| Formula | Space group | System | Theory | Theoretical bandgap [eV] | expt. |
|---|---|---|---|---|---|
| YKS$_2$ | R$\bar{3}$m | under uniaxial strain of +1.5% in the [11$\bar{2}$0] direction | HSE06@PBE | 3.41 | YKS2 (R-3m): band gap 4.01 eV (doped, band edge in photoluminescence excitation) |